Compound; Symmetry; lab value; Functional; Volume per atom [Å³/atom]
InGaO3; R3c; InGaO3 (P63/mmc): volume = 11.42 Å³/atom (diffraction); PBE; 12
Pb2Si3C3Sn2; P3m1; -; rev-vdW-DF2; 19